Calculated properties

Compound & Space group & Functional & Result & experiment \\
\hline
CuBa$_{2}$Li$_{7}$N$_{4}$ & Imm2 & r2SCAN shifted to the HSE06 gap & n$_{a}$(589 nm) 2.51; n (E ∥ b, λ = 589 nm) 2.58; c-axis refractive index at 589 nm 2.99 & - \\
PuSeBr & Pmmn & r2SCAN+rVV10 shifted to the HSE06 gap & n$_{a}$(589 nm) 2.38; n (E ∥ b, λ = 589 nm) 2.43; c-axis refractive index at 589 nm 2.17 & - \\
C$_{18}$H$_{15}$FN$_{2}$O$_{2}$ & P$\bar{1}$ & r2SCAN+rVV10 shifted to the HSE06 gap & index of refraction at 27° to the a-axis for a wavelength of 589 nm 1.66; n(589 nm) at 9° from the b axis 1.79; n (λ = 589 nm, E at 21° to c) 2.03 & - \\
C12H11FO4S & P-1 & r2SCAN+rVV10 shifted to the HSE06 gap & n(589 nm) at 47° from the b axis 1.57; n (λ = 589 nm, E at 27° to c) 1.78; index of refraction at 24° to the a-axis for a wavelength of 589 nm 1.87 & - \\
UYLiSe$_{4}$ & Imma & r2SCAN+rVV10 shifted to the HSE06 gap & n$_{a}$(589 nm) 2.40; n (E ∥ b, λ = 589 nm) 2.61; c-axis refractive index at 589 nm 2.46 & - \\
Hg$_{2}$GeS$_{4}$ & I$\bar{4}$2m & r2SCAN+rVV10 shifted to the HSE06 gap & refractive index at 589 nm (E ⊥ c) 2.94; c-axis refractive index at 589 nm 2.75 & - \\
In$_{2}$O$_{5}$As & P$\bar{1}$ & r2SCAN shifted to the HSE06 gap & n (λ = 589 nm, E at 21° to c) 2.04; n (λ = 589 nm, E nearly ⊥ bc) 2.07; n(589 nm) at 8° from the b axis 2.35 & - \\
Ca2CdAsP & Cmc21 & r2SCAN+rVV10 shifted to the HSE06 gap & n$_{a}$(589 nm) 3.44; n (E ∥ b, λ = 589 nm) 3.74; c-axis refractive index at 589 nm 3.53 & - \\
Sn$_{2}$Zn$_{2}$K$_{3}$Rb & Pm & r2SCAN shifted to the HSE06 gap & n (λ = 589 nm, E at 36° to c) 3.55; n (E ∥ b, λ = 589 nm) 4.52; index of refraction at 53° to the a-axis for a wavelength of 589 nm 5.07 & - \\
KVBrCl4 & C2/m & r2SCAN+U+rVV10 shifted to the HSE06 gap & n (E ∥ b, λ = 589 nm) 1.91; index of refraction at 23° to the a-axis for a wavelength of 589 nm 2.07; n (λ = 589 nm, E at 48° to c) 2.11 & - \\
ordered Hg$_{0.5}$Cd$_{0.5}$Te & Cm & r2SCAN+rVV10 shifted to the HSE06 gap & n (λ = 589 nm, E at 9° to c) 3.34; n (E ∥ b, λ = 589 nm) 3.42; n (λ = 589 nm, E nearly ⊥ bc) 3.41 & - \\
Ce$_{3}$LaRb$_{4}$S$_{8}$ & R$\bar{3}$m & r2SCAN+rVV10 shifted to the HSE06 gap & refractive index at 589 nm (E ⊥ c) 2.08; c-axis refractive index at 589 nm 1.97 & - \\
Sb$_{2}$AsP & Cm & r2SCAN+rVV10 shifted to the HSE06 gap & index of refraction at 6° to the a-axis for a wavelength of 589 nm 4.27; principal refractive index at 589 nm (axis nearly normal to the ab plane) 4.92; n (E ∥ b, λ = 589 nm) 5.87 & - \\
ThNaKBr$_{6}$ & P$\bar{3}$1c & r2SCAN+rVV10 shifted to the HSE06 gap & refractive index at 589 nm (E ⊥ c) 1.76; c-axis refractive index at 589 nm 1.75 & - \\
α-SnS & Pnma & r2SCAN+rVV10 shifted to the HSE06 gap & n$_{a}$(589 nm) 4.86; n (E ∥ b, λ = 589 nm) 4.67; c-axis refractive index at 589 nm 4.01 & SnS (Pnma): refractive index = 3.6 (single crystal, doped, infrared reflectivity) \\
aluminum monosulfide & Imm2 & r2SCAN shifted to the HSE06 gap & n$_{a}$(589 nm) 2.40; n (E ∥ b, λ = 589 nm) 2.44; c-axis refractive index at 589 nm 2.44 & - \\
Cu$_{6}$Cs$_{7}$F$_{19}$ & P2$_{1}$/c & r2SCAN shifted to the HSE06 gap & index of refraction at 48° to the a-axis for a wavelength of 589 nm 1.53; n (λ = 589 nm, E at 41° to c) 1.55; n (E ∥ b, λ = 589 nm) 1.55 & - \\
CrMgSi$_{2}$O$_{6}$ & P2$_{1}$/c & r2SCAN+U shifted to the HSE06 gap & n (λ = 589 nm, E at 39° to c) 1.70; index of refraction at 27° to the a-axis for a wavelength of 589 nm 1.71; n (E ∥ b, λ = 589 nm) 1.72 & - \\
FePbCa$_{2}$Cl$_{8}$ & P2/m & r2SCAN+U+rVV10 shifted to the HSE06 gap & index of refraction at 39° to the a-axis for a wavelength of 589 nm 1.83; n (λ = 589 nm, E at 38° to c) 1.86; n (E ∥ b, λ = 589 nm) 1.91 & - \\
Mn$_{4}$CaO$_{8}$ & C2/m & r2SCAN+U shifted to the HSE06 gap & n (λ = 589 nm, E at 53° to c) 1.94; index of refraction at 13° to the a-axis for a wavelength of 589 nm 2.22; n (E ∥ b, λ = 589 nm) 2.31 & - \\
C$_{15}$H$_{16}$N$_{4}$O & P$\bar{1}$ & r2SCAN+rVV10 shifted to the HSE06 gap & index of refraction at 47° to the a-axis for a wavelength of 589 nm 1.56; n (λ = 589 nm, E at 32° to c) 1.89; n(589 nm) at 29° from the b axis 2.05 & - \\
GaYBa$_{2}$Te$_{5}$ & Cmc2$_{1}$ & r2SCAN+rVV10 shifted to the HSE06 gap & n$_{a}$(589 nm) 3.08; n (E ∥ b, λ = 589 nm) 2.89; c-axis refractive index at 589 nm 2.93 & - \\
AlI2Cl & Cm & r2SCAN+rVV10 shifted to the HSE06 gap & n (λ = 589 nm, E at 50° to c) 1.90; n (E ∥ b, λ = 589 nm) 1.99; index of refraction at 24° to the a-axis for a wavelength of 589 nm 2.00 & - \\
Ho$_{2}$SiAt$_{2}$ & R$\bar{3}$m & r2SCAN+rVV10 shifted to the HSE06 gap & refractive index at 589 nm (E ⊥ c) 1.94; c-axis refractive index at 589 nm 3.41 & - \\
cesium hexachlorotungstate(V) & R$\bar{3}$ & r2SCAN+U+rVV10 shifted to the HSE06 gap & refractive index at 589 nm (E ⊥ c) 2.37; c-axis refractive index at 589 nm 2.48 & - \\
Mo$_{2}$K$_{3}$Br$_{9}$ & P6$_{3}$/m & r2SCAN+U+rVV10 shifted to the HSE06 gap & refractive index at 589 nm (E ⊥ c) 2.00; c-axis refractive index at 589 nm 2.02 & - \\
selenium dioxide & Cc & r2SCAN+rVV10 shifted to the HSE06 gap & n (λ = 589 nm, E at 28° to c) 1.88; index of refraction at 56° to the a-axis for a wavelength of 589 nm 2.05; n (E ∥ b, λ = 589 nm) 2.06 & SeO2 (P42/mbc): refractive index = 1.76 (at 589 nm, in the basal plane) \\
V$_{5}$Ti$_{3}$O$_{16}$ & Cm & r2SCAN+U shifted to the HSE06 gap & n (λ = 589 nm, E at 30° to c) 2.59; index of refraction at 30° to the a-axis for a wavelength of 589 nm 2.70; n (E ∥ b, λ = 589 nm) 2.71 & - \\
Hg$_{2}$PbRb$_{3}$F$_{9}$ & P$\bar{3}$m1 & r2SCAN shifted to the HSE06 gap & refractive index at 589 nm (E ⊥ c) 1.69; c-axis refractive index at 589 nm 1.72 & - \\
MnSbS2Cl & C2/m & r2SCAN shifted to the HSE06 gap & n (λ = 589 nm, E at 29° to c) 2.62; index of refraction at 30° to the a-axis for a wavelength of 589 nm 3.11; n(589 nm) at 3° from the b axis 3.13 & - \\
C$_{6}$H$_{12}$N$_{2}$O$_{4}$Pd & P$\bar{1}$ & r2SCAN+rVV10 shifted to the HSE06 gap & index of refraction at 41° to the a-axis for a wavelength of 589 nm 1.63; c-axis refractive index at 589 nm 1.75; n(589 nm) at 39° from the b axis 1.86 & - \\
Na2Mn(SeO4)2·2H2O & P21/c & r2SCAN+U shifted to the HSE06 gap & n (E ∥ b, λ = 589 nm) 1.67; n (λ = 589 nm, E at 35° to c) 1.67; index of refraction at 51° to the a-axis for a wavelength of 589 nm 1.69 & - \\